{"formula": "LiMoOsAl", "sg": "F4̄3m", "case": "-2.4% biaxial strain parallel to (001)", "xc": "r²SCAN+SOC", "mean density of states in a window of roughly ±0.2 eV centred on EF [states/eV per atom]": 0.102, "elastic strain energy [meV per atom]": 13.51, "average in-plane stress (σxx + σyy)/2 (tensile > 0) [GPa]": -6.487}
{"formula": "AgAl₂B₆", "sg": "P6/mmm", "xc": "DFT (PBEsol)", "mean density of states in a window of roughly ±0.2 eV centred on EF [states/eV per atom]": 0.193}
{"formula": "Sr₄ZnIn", "sg": "P4/mmm", "case": "-1.2% strain applied along the [001] axis", "xc": "mBEEF", "mean density of states in a window of roughly ±0.2 eV centred on EF [states/eV per atom]": 0.775}
{"formula": "Cr₂Ni", "sg": "Fd3̄m", "xc": "DFT (PBEsol)", "mean density of states in a window of roughly ±0.2 eV centred on EF [states/eV per atom]": 0.991}
{"formula": "ScHf2Rh3", "sg": "P4/mmm", "xc": "DFT (r2SCAN)", "mean density of states in a window of roughly ±0.2 eV centred on EF [states/eV per atom]": 0.740, "Drude ħω_p (rms average over x, y and z) [eV]": 5.622, "bare in-plane plasma frequency ωp,ab [eV]": 5.119, "intraband plasma frequency ωp (E ∥ c) [eV]": 6.513, "ρ0λ averaged over transport directions [10⁻¹⁶ Ω m²]": 8.682, "bulk resistivity × MFP, basal plane [10⁻¹⁶ Ω m²]": 9.453}
{"formula": "AuAsTe₄", "sg": "C2/m", "case": "+0.75% strain applied along the [100] axis", "xc": "DFT (PBEsol)", "mean density of states in a window of roughly ±0.2 eV centred on EF [states/eV per atom]": 0.492, "elastic strain energy [meV per atom]": 0.177, "stress along the uniaxial loading direction (positive for tension) [GPa]": 0.286}
{"formula": "CoNiTe₂O₂", "sg": "P4mm", "case": "+2.4% biaxial strain parallel to (001)", "xc": "DFT (PBEsol)", "mean density of states in a window of roughly ±0.2 eV centred on EF [states/eV per atom]": 0.696, "spin polarization around the Fermi energy [%]": 0.12, "largest atomic spin magnetic moment [μ_B]": 0.527, "average in-plane stress (σxx + σyy)/2 (tensile > 0) [GPa]": 4.106}
{"formula": "ReRh₃", "sg": "P6₃/mmc", "xc": "DFT (PBEsol)", "mean density of states in a window of roughly ±0.2 eV centred on EF [states/eV per atom]": 1.094}
{"formula": "NaNiO2", "sg": "P21/c", "case": "+1.5% shear strain between [100] and [010]", "xc": "PBEsol+SOC", "mean density of states in a window of roughly ±0.2 eV centred on EF [states/eV per atom]": 0.209, "largest atomic spin magnetic moment [μ_B]": 0.704, "maximum absolute m_orb over all atomic sites [μ_B]": 0.041, "measured": "unstrained NaNiO2 (monoclinic Jahn-Teller distorted layered structure, C2/m): ordered moment = 1 μB (powder, for Ni, neutron diffraction)"}
{"formula": "Sc₂TiAlN", "sg": "P4/mmm", "xc": "hybrid DFT (HSE06)", "mean density of states in a window of roughly ±0.2 eV centred on EF [states/eV per atom]": 0.533}
{"formula": "Zr₄AuCu", "sg": "I422", "xc": "LAK", "mean density of states in a window of roughly ±0.2 eV centred on EF [states/eV per atom]": 1.209}
{"formula": "Ta₄V₂C₃", "sg": "P3m1", "case": "lattice fixed to that of Ta₄Nb₂C₃", "xc": "r²SCAN-L", "mean density of states in a window of roughly ±0.2 eV centred on EF [states/eV per atom]": 0.383}
{"formula": "TiNb₂Ta₂N₅", "sg": "P3m1", "case": "lattice fixed to that of TiNb₂Mo₂N₅", "xc": "DFT (LDA)", "mean density of states in a window of roughly ±0.2 eV centred on EF [states/eV per atom]": 0.283}
{"formula": "Sc2TeSe3", "sg": "P-4m2", "case": "on the lattice of Y2TeSe3", "xc": "DFT (PBEsol)", "mean density of states in a window of roughly ±0.2 eV centred on EF [states/eV per atom]": 0.247}
{"formula": "CoPt3", "sg": "Pm-3m", "xc": "r²SCAN+SOC", "remark": "doubtful: the run may have ended in a false, metastable or unconverged electronic or spin state", "mean density of states in a window of roughly ±0.2 eV centred on EF [states/eV per atom]": 1.365, "largest atomic spin magnetic moment [μ_B]": 2.239, "maximum absolute m_orb over all atomic sites [μ_B]": 0.085, "measured": "ordered moment = 1.64 μB (L1_2 ordered, for Co, bulk, chemically ordered, polarized neutron scattering)"}
{"formula": "YVN₂", "sg": "R3̄m", "xc": "hybrid DFT (HSE06)", "mean density of states in a window of roughly ±0.2 eV centred on EF [states/eV per atom]": 0.168, "average Fermi velocity [10⁵ m/s]": 2.884, "polycrystalline shear modulus in the Voigt-Reuss-Hill approximation [GPa]": 151.2, "Young's modulus E in the Hill approximation [GPa]": 368.1, "elastic modulus C11 [GPa]": 376.6, "elastic modulus C12 [GPa]": 123.5}
{"formula": "V₃Zn", "sg": "P4/mmm", "case": "lattice fixed to that of V₃Al", "xc": "DFT (PBEsol)", "mean density of states in a window of roughly ±0.2 eV centred on EF [states/eV per atom]": 0.954, "average Fermi velocity [10⁵ m/s]": 2.620, "Drude ħω_p (rms average over x, y and z) [eV]": 4.387, "bare in-plane plasma frequency ωp,ab [eV]": 4.686, "intraband plasma frequency ωp (E ∥ c) [eV]": 3.718, "ρ0λ averaged over transport directions [10⁻¹⁶ Ω m²]": 8.595}
{"formula": "Ga₄PN₂Sb", "sg": "R3m", "xc": "DFT (r2SCAN)", "remark": "doubtful: the cells may differ in a second way, such as a distortion that only some of them made, so their differences needn't come from the stated change", "mean density of states in a window of roughly ±0.2 eV centred on EF [states/eV per atom]": 0.183}
{"formula": "Ti3Mg2", "sg": "R-3m", "case": "-2.4% biaxial strain in the (0001) plane", "xc": "DFT (r2SCAN)", "mean density of states in a window of roughly ±0.2 eV centred on EF [states/eV per atom]": 0.971, "spin polarization around the Fermi energy [%]": -1.44, "largest atomic spin magnetic moment [μ_B]": 1.037, "elastic strain energy [meV per atom]": 10.50, "average in-plane stress (σxx + σyy)/2 (tensile > 0) [GPa]": -3.826}
{"formula": "Zr3SiSe", "sg": "Cmcm", "xc": "HISS", "mean density of states in a window of roughly ±0.2 eV centred on EF [states/eV per atom]": 0.257}
{"formula": "PtPb2", "sg": "Fm-3m", "xc": "SCAN", "mean density of states in a window of roughly ±0.2 eV centred on EF [states/eV per atom]": 0.445, "average Fermi velocity [10⁵ m/s]": 9.041}
{"formula": "MoAl", "sg": "P4/mmm", "xc": "HSEsol", "mean density of states in a window of roughly ±0.2 eV centred on EF [states/eV per atom]": 0.485, "average Fermi velocity [10⁵ m/s]": 8.353}
{"formula": "Hf2SnN", "sg": "R3m", "xc": "WC", "mean density of states in a window of roughly ±0.2 eV centred on EF [states/eV per atom]": 0.363, "average Fermi velocity [10⁵ m/s]": 6.632}
{"formula": "Pt5SnSi", "sg": "P4/mmm", "xc": "DFT (PBEsol)", "mean density of states in a window of roughly ±0.2 eV centred on EF [states/eV per atom]": 0.153}
{"formula": "Mg3Au2Cu", "sg": "Cmmm", "case": "on the lattice of Mg3Ir2Cu", "xc": "DFT (r2SCAN)", "mean density of states in a window of roughly ±0.2 eV centred on EF [states/eV per atom]": 0.250}
{"formula": "LaAgGa₂", "sg": "R3̄m", "xc": "DFT (PBEsol)", "mean density of states in a window of roughly ±0.2 eV centred on EF [states/eV per atom]": 0.475, "average Fermi velocity [10⁵ m/s]": 5.336, "polycrystalline shear modulus in the Voigt-Reuss-Hill approximation [GPa]": 35.34, "Young's modulus E in the Hill approximation [GPa]": 91.55, "elastic modulus C11 [GPa]": 143.6, "elastic modulus C12 [GPa]": 56.24}
{"formula": "Ir₂Pt", "sg": "Immm", "xc": "DFT (r2SCAN)", "mean density of states in a window of roughly ±0.2 eV centred on EF [states/eV per atom]": 1.180, "average Fermi velocity [10⁵ m/s]": 4.734, "Drude ħω_p (rms average over x, y and z) [eV]": 8.043, "ρ0λ averaged over transport directions [10⁻¹⁶ Ω m²]": 4.581}
{"formula": "VMn₂", "sg": "C2/m", "case": "lattice fixed to that of VMo₂", "xc": "DFT (LDA)", "remark": "doubtful", "mean density of states in a window of roughly ±0.2 eV centred on EF [states/eV per atom]": 1.674, "spin polarization around the Fermi energy [%]": -0.06, "largest atomic spin magnetic moment [μ_B]": 2.293}
{"formula": "BaScAu₂", "sg": "P4/mmm", "xc": "DFT (PBEsol)", "mean density of states in a window of roughly ±0.2 eV centred on EF [states/eV per atom]": 0.841, "average Fermi velocity [10⁵ m/s]": 4.159, "Drude ħω_p (rms average over x, y and z) [eV]": 4.412, "bare in-plane plasma frequency ωp,ab [eV]": 4.399, "intraband plasma frequency ωp (E ∥ c) [eV]": 4.437, "ρ0λ averaged over transport directions [10⁻¹⁶ Ω m²]": 11.58}
{"formula": "Hf₂CCd", "sg": "R3m", "case": "lattice fixed to that of Hf₂CSn", "xc": "vdW-DF3-opt1", "mean density of states in a window of roughly ±0.2 eV centred on EF [states/eV per atom]": 0.599, "average Fermi velocity [10⁵ m/s]": 3.319}
{"formula": "MnGa", "sg": "Cmcm", "xc": "DFT (LDA)", "mean density of states in a window of roughly ±0.2 eV centred on EF [states/eV per atom]": 0.517, "average Fermi velocity [10⁵ m/s]": 3.740, "spin polarization around the Fermi energy [%]": -11.66, "largest atomic spin magnetic moment [μ_B]": 2.660}
{"formula": "TiGaSi", "sg": "Cmcm", "case": "at a pressure of 6 GPa", "xc": "DFT (LDA)", "mean density of states in a window of roughly ±0.2 eV centred on EF [states/eV per atom]": 0.483}